Computed values

In the lab, Zr5Te4 (I4/m) shows a volume of 24.74 Å³/atom (293 K, diffraction). PBEsol gives Zr₅Te₄ [I4/m, No. 87] a V/N of 24.2 Å^3/atom.
HSE06 predicts that LaZnSi₂ [P2₁/m, No. 11] has a density of states within about 0.2 eV of the Fermi energy of 0.262 states/eV per atom.
PBEsol predicts that Ta₂Co₉Ni [P4/mmm, No. 123] has a lowest ω_opt(Γ) (< 0 if imaginary) of 102.6 1/cm.
HSE06+D3(BJ) gives α-O (initial symmetry C2/c) a net spin moment of 1.00 μB/atom.
HISS gives MgPdGa [P2₁/c, No. 14] a computed energy band gap of 0.00 eV.
PET-OMat-S (machine-learned potential) gives W₃Si₅C₈ [P3m1, No. 156] a K_0 of 217 GPa.
PET-OMat-S (machine-learned potential) predicts that Co₃NiGa₂ [P3̄m1, No. 164] has a K_0 of 181 GPa.
MACE-MPA-0 (machine-learned potential) predicts that UCo₂ [Fd3̄m, No. 227] has a lowest ω_opt(Γ) (< 0 if imaginary) of 55.61 1/cm.
r2SCAN predicts that CoCu₄In [F4̄3m, No. 216] (under biaxial strain of +1.6% in the (001) plane) (remark: doubtful: the cells may be in different spin or electronic states, so their differences needn't come from the stated change) has a net spin moment of 0.33 μB/atom.
HISS gives W₄CoAl₃ [Cm, No. 8] (lattice fixed to that of Ti₄CoAl₃) a computed energy band gap of 0.00 eV.
EAM (force field) predicts that CoPd₂Ni₆ [C2/m, No. 12] has a V/N of 11.9 Å^3/atom.
In experiments on PbGe4O9 (C2), a = 7.328, b = 11.447 Å (diffraction structure determination, on the paper's own axes). In experiments on PbGe4O9 (otjisumeite), the density is 5.77 g/cm³ (single crystal, calculated from X-ray cell). r2SCAN gives PbGe4O9 [C2] an a of 7.364 Å, a lattice parameter b of 11.50 Å, a lattice constant c of 4.662 Å, a density of 5.951 g/cm3, a ⟨d_NN⟩ of 1.811 Å and a conventional unit-cell parameter β of 114.9 °.
MS1 predicts that Hf₂FePdP₂ [P4̄m2, No. 115] has a m_e* of 0.35 m0.
PBEsol predicts that TaCu₂ [I4/mmm, No. 139] has a density of states within about 0.2 eV of the Fermi energy of 0.782 states/eV per atom, a Fermi velocity averaged over the Fermi surface of 5.480 10⁵ m/s, a modulus of rigidity (Hill average) of 56.29 GPa, a VRH-averaged elastic modulus E of 153.2 GPa, a stiffness matrix element C11 of 232.7 GPa and a stiffness matrix element C12 of 160.6 GPa.
HSE12 predicts that ReFe [Pmma, No. 51] has a computed energy band gap of 0.00 eV.
PET-MAD-S 1.6 (machine-learned potential) predicts that BaAlTe₂F [P4/mmm, No. 123] has a V/N of 26.0 Å^3/atom.
MACE-MPA-0 (machine-learned potential) gives Ag₃Cd₂SbO₆ [C2/m, No. 12] (remark: without LO-TO splitting) a highest phonon wavenumber at q = 0 (without LO–TO splitting) of 585 1/cm.
mTASK gives Xe [Fm-3m] a m_e* of 0.47 m0.
HSE06 gives CdZrF6 [P-31c] (-1.5% biaxial strain in the (0001) plane) a V/N of 16.9 Å^3/atom.
HSE12s predicts that SmSnO [P4/nmm, No. 129] has a density of states within about 0.2 eV of the Fermi energy of 0.172 states/eV per atom, a spin polarization near the Fermi level of -3.32 % and a highest spin magnetic moment among all atomic sites of 4.905 Bohr magnetons.
MACE-MPA-0 (machine-learned potential) gives La₆Sn₃O₂ [I4/mmm, No. 139] a K_0 of 51 GPa.
rev-vdW-DF2 gives N [Immm] (remark: doubtful) a hole effective mass (harmonic mean over directions) of 6.128 m0.
SOGGA gives Mn₆CoNi₃ [P4mm, No. 99] (remark: doubtful) a computed energy band gap of 0.00 eV.
PBEsol gives KNCO [R3m, No. 160] a computed energy band gap of 4.43 eV.
LDA gives RuSe₄ [C2/m, No. 12] a density of states within about 0.4 eV of the Fermi energy of 0.445 states/eV per atom.
MACE-MPA-0 (machine-learned potential) predicts that Mn₃FePt₂ [P4/mmm, No. 123] has a lowest ω_opt(Γ) (< 0 if imaginary) of 73.04 1/cm.
mBEEF predicts that Mg₅PdIn₂ [I4/mmm, No. 139] (under biaxial strain of -1% in the (001) plane) has a V/N of 19.7 Å^3/atom.
HSE06 gives CaIn₂SiO₆ [Cc, No. 9] a formation energy of -2.28 eV atom⁻¹.
vdW-DF-C09 gives AgBi [P6₃/mmc, No. 194] (remark: doubtful) a density of states within about 0.2 eV of the Fermi energy of 0.409 states/eV per atom.
r2SCAN predicts that HfPd₄Al₃ [R3̄m, No. 166] (under biaxial strain of -2% in the (0001) plane) has an a of 4.325 Å, a lattice constant c of 22.32 Å, a density of 9.441 g/cm3, a ⟨d_NN⟩ of 2.614 Å, a shortest Hf nearest-neighbour distance of 2.755 Å and a first-shell Hf bond distance (max.) of 2.842 Å.
HISS predicts that MnCo [Pnma, No. 62] has a density of states within about 0.2 eV of the Fermi energy of 0.573 states/eV per atom.
HSE06+D3(BJ) predicts that C6H6O7 [P212121] (at 1.5 GPa) has a computed energy band gap of 6.20 eV.